Simulation summary

When the (001) surface of Tl2PdAs4Se6S2 (P-1) is calculated with r2SCAN+rVV10, the VBM depth below vacuum is 5.3 eV.
When Ti7Ta3C8 (Pm) is calculated with PBEsol, the net magnetization is 0.0 Bohr magnetons per atom.
When gold monoiodide (P4/nmm) is calculated with optB86b-vdW, the mass density is 9.24 g/cm³ and the decomposition energy (negative if stable) is 148 meV per atom. Experiment gives AuI (tetragonal, P42/ncm) a density of 8.25 g/cm³.
We ran r²SCAN on the ScAgO2 (10-11) surface (R-3m) (remark: perhaps lowered by a distortion) and found that its surface energy per unit area is 1.0 J/m².
We ran r²SCAN on ZnRu4Si3 (R-3m) and found that its calculated energy band gap is 0.0 eV.
When V3SbO10 (P1) is calculated with r2SCAN+rVV10, the mass density is 4.93 g/cm³ and the cohesive energy of the solid is 5.53 eV per atom.
When Sn2In2Pt15Th (P2/m) is calculated with r2SCAN, with independent particles, the film k at 193 nm is 2.07, the film RI at 193 nm is 2.02 and the thickness for OD 3 at 193 nm is 51 nm.
When Nb2MgN3 (P63/mcm) (gap: HSE06, wavelength: 248, period: 100, width: 30, height: 150) is calculated with PBEsol, with independent particles, the film RI at 248 nm is 2.85 and the film k at 248 nm is 1.64.
When ZrTiN2 (R-3m) (spin-orbit: if heavy) is calculated with r²SCAN, the minimum over directions of the phonon-limited resistivity ρ at room temperature (r2SCAN, with SOC correction if any) is 18.59 μΩ-cm, the resistivity anisotropy ρ_max/ρ_min (r2SCAN, with any spin-orbit correction) is 1.06, the phonon-limited electrical resistivity at 77 K from the Ziman formula is 1.76 μΩ-cm, the phonon-limited TCR at room temperature (r2SCAN, including any SOC correction) is 0.422 % per K, the electron transport relaxation time τtr at room temperature (Drude model, r2SCAN, incl. any SOC correction) is 4.6 fs and the ωp (r2SCAN + SOC correction, if any) is 7.46 eV.
We ran r²SCAN on Ta2Zn3Al14Si (C2/m) and found that its mass density is 5.10 g/cm³, its cohesive energy of the solid is 3.79 eV per atom and its density of states at the Fermi level is 0.363 per eV per atom.
When CuPbOTe (P4/nmm) is calculated with r²SCAN, the mean atomic volume is 22 Å^3/atom.
When CdBiTeI3 (P3m1) (temperature: 300) is calculated with Boltzmann equation in r2SCAN+rVV10, the orientation-averaged phonon thermal conductivity at room temperature from r²SCAN Boltzmann transport calculations is 1.14 W/(m K), the κ_lat along the lowest-conductivity axis (T = 300 K, BTE, r²SCAN) is 0.35 W/(m K), the max-to-min anisotropy ratio of the phonon thermal conductivity at room temperature from r²SCAN BTE calculations is 4.42, the mean relative spectral width of the phonon modes at room temperature from Boltzmann transport theory at the r²SCAN level is 4.59 % and the proportion of κL due to wave-like phonon tunnelling at room temperature (Boltzmann equation, r2SCAN) is 6.73 %.
We ran r²SCAN on layered hexagonal MoMgN2 and found that its mean atomic volume is 10 Å^3/atom. In experiments on it, the volume is 9.68 Å³/atom (298 K, diffraction).
When BiAsTe2S (R3m) is calculated with HSE06 with spin-orbit coupling, the uniaxial spin fraction at the CB edge (HSE06) is 50 %, the conduction-band-edge spin splitting calculated with HSE06 is 121 meV, the HSE06 band-gap energy (SOC included) is 0.11 eV, the uniaxial share of the spin texture around the valence band maximum, calculated with HSE06 is 50 %, the HSE06 spin splitting at the valence band maximum is 135 meV and the linear-in-k spin-splitting parameter of the valence band edge from HSE06 is 3.23 eV Å.
We ran Meep, on r2SCAN+U with the gap of HSE06 on WRhO4 (Cmmm) and found that its wire-grid PER at 365 nm is 21.0 dB and its wire-grid transmission for the passed polarisation at 365 nm is 69 %.
When orthorhombic barium disilicide (temperature: 300) is calculated with Boltzmann equation in the hybrid HSE06, the average κL at room temperature (HSE06, BTE) is 1.32 W/(m K), the lattice contribution to the thermal conductivity at room temperature, minimized over direction (Boltzmann equation, HSE06 hybrid functional) is 1.15 W/(m K), the lattice thermal conductivity anisotropy ratio κ_max/κ_min at room temperature (BTE, HSE06) is 1.29, the mean frequency-normalised phonon linewidth at room temperature from HSE06 Boltzmann transport is 2.52 % and the HSE06 BTE fraction of phonon thermal conductivity arising from intermode tunneling at room temperature is 7.51 %. Experimentally, BaSi2 (Pnma) has a thermal conductivity of 1.6 W/(m K) (polycrystal, 295 K).